Computed values

r²SCAN gives cubic YVCo₃ (Fm-3m) (remark: the magnetic order is undecided) a maximum local magnetic moment of 2.21 μB, a magnetization of 0.27 T and a magnitude of the spin polarisation of the Fermi-level density of states of 39 %.
HSE06 fit to orders, Monte Carlo gives tetragonal Mn₂BeAs₂ (P4₂/nmc) (couplings: orders-hse06, transition: Néel, kelvin: 300) (remark: classical, and 536 K with the quantum factor) a Néel temperature from HSE06 energy mapping of 378 K.
r²SCAN+U gives orthorhombic Li₃MnAl₂NbO₇ (Pca2₁) an energy gain ΔE of the lowest spin order identified, collinear or noncollinear, vs. the candidate's own order of 0.0 meV per magnetic atom, a non-collinear energy gain ΔE at fixed cell and atomic positions of 0.0 meV per magnetic atom, an energy lowering from the most stable collinear to a non-collinear spin structure of 0.0 meV per magnetic atom, a noncoplanar energy gain ΔE vs. the lowest collinear or coplanar spin arrangement of 0.0 meV per magnetic atom, an energy gain of the most stable spin configuration, collinear or otherwise, over ferromagnetic alignment of 388 meV per magnetic atom and a magnetisation μ₀M with spins free to rotate of 0.00 T.
r²SCAN predicts that Ba2CuInS4 (P21/c) has a formation energy per atom of -1.54 eV per atom.
r²SCAN predicts that orthorhombic NiPt (Pmma) has a maximum local magnetic moment of 0.99 μB, a magnetization of 0.56 T, a magnitude of the spin polarisation of the Fermi-level density of states of 55 % and an energy by which FM order is favored over the best competing order of 44 meV per magnetic atom. Measurements on Ni0.5Pt0.5 (alloy, Fm-3m) find an ordered moment of 0.28 μB (for Ni, magnetic diffuse neutron scattering) and a saturation moment per atom of 0.22 μB (average moment per atom).
r²SCAN gives monoclinic BaAu₃GaS₄ (P2₁/c) a calculated density of 6.65 g/cm³, an energy relative to competing phases of 22 meV atom⁻¹ and a cohesive energy of the solid of 3.86 eV per atom.
r²SCAN gives the (001) surface of orthorhombic FeAsTe (Pbca) (ISPIN = 1) a surface energy σ of 0.75 J m-2.
r²SCAN+U gives tetragonal titanium sesquioxide (Ti₂O₃) (I-42d) a maximum local magnetic moment of 0.71 μB, a magnetization of 0.42 T and an energy by which FM order is favored over the best competing order of 11 meV per magnetic atom.
r²SCAN gives monoclinic CrVO(PO₄) (C2/c) an elastic shear modulus of 96 GPa and an elastic modulus of 244 GPa.
r²SCAN gives monoclinic Sr₂LaSi (P2₁/c) a maximum local magnetic moment of 0.08 μB, a magnetization of 0.02 T and a magnitude of the spin polarisation of the Fermi-level density of states of 20 %.
r²SCAN+rVV10 gives rhombohedral Rb₇InGe₈Te₁₂ (R3) a formation energy per atom of -0.49 eV per atom.
r²SCAN gives AlF3 (Fd-3m) a calculated direct gap E_g^dir of 9.47 eV. Experimentally, AlF3 (R-3c) has a band gap of 11.0 eV (approximate value).
r²SCAN gives LuIrO4 (Pnma) a total magnetic moment per atom of 0.00 μB per atom.
r²SCAN+rVV10 gives orthorhombic FeRuP₃ (Cmc2₁) a maximum local magnetic moment of 0.95 μB, a magnetization of 0.00 T, a magnitude of the spin polarisation of the Fermi-level density of states of 0.00 % and an energy by which FM order is favored over the best competing order of -42 meV per magnetic atom.
r²SCAN+U predicts that LiV2O4 (Imma) has an elastic shear modulus of 65 GPa and an elastic modulus of 167 GPa.
r²SCAN+rVV10 gives the (010) surface of orthorhombic gallium(II) selenide (GaSe) (Pnnm) a surface energy σ of 0.47 J m-2.
r²SCAN gives monoclinic NaLiCuOF₂ (P2₁/c) a calculated density of 3.88 g/cm³, an energy relative to competing phases of 59 meV atom⁻¹ and a cohesive energy of the solid of 4.10 eV per atom.
r²SCAN+rVV10 gives the (010) surface of monoclinic BNO₄ (P2₁/c) (remark: perhaps lowered by a distortion) a surface energy σ of 0.19 J m-2.
r²SCAN gives orthorhombic Ti₂RuO (Cmcm) an average volume per atom of 12.4 Å3/atom.
r²SCAN+rVV10 gives triclinic Mg₃Rh₂Sb₄ (P1) a formation energy per atom of -0.42 eV per atom.
HSE06 gives CsAgMoS4 (I-4) a calculated direct gap E_g^dir of 2.46 eV.
r²SCAN+rVV10, quasi-harmonic to first order predicts that Ca2SnS4 (Pbam) has a direction-averaged linear expansion coefficient α_L(300 K) computed with the r2SCAN functional of 12.9 ppm/°C, a r²SCAN mean coefficient of linear thermal expansion (CLTE) between 300 and 1000 K of 13.7 ppm/°C, a r2SCAN Grüneisen parameter γ at 300 K of 1.43 and a thermal pressure coefficient αK_T at 300 K calculated with r²SCAN of 2.40 MPa/K.
r²SCAN predicts that triclinic Al₂WO₅ (P-1) has a formation energy per atom of -2.80 eV per atom.
r²SCAN+U gives rhombohedral MgMnFe₄O₈ (R3m) a formation energy per atom of -1.92 eV per atom.
HSE06 gives CaV3O8 (C2/m) a calculated direct gap E_g^dir of 2.65 eV, a calculated density of 3.31 g/cm³ and an energy relative to competing phases of 18 meV atom⁻¹.
r²SCAN gives tetragonal GaTcO₄ (I4₁md) (remark: the magnetic order is undecided) a total magnetic moment per atom of 0.33 μB per atom.
r²SCAN+rVV10 predicts that trigonal Ni₂CuC₂ (P-3m1) has a formation energy per atom of 0.12 eV per atom.
r²SCAN+rVV10 gives tetragonal PBrCl₄ (P4/nmm) a K_0 of 13 GPa.
r²SCAN+U gives orthorhombic Ru₂VO₄F₂ (Cmmm) an average volume per atom of 10.9 Å3/atom.
r²SCAN+U+rVV10 gives Cu2O3 (R-3c) a calculated band-gap energy of 0.93 eV.
r²SCAN predicts that tetragonal Ba₂SiP₄ (I-42d) has a total magnetic moment per atom of 0.00 μB per atom.
r²SCAN+rVV10 predicts that tetragonal InNbF₈ (P4/mmm) has a formation energy per atom of -2.97 eV per atom.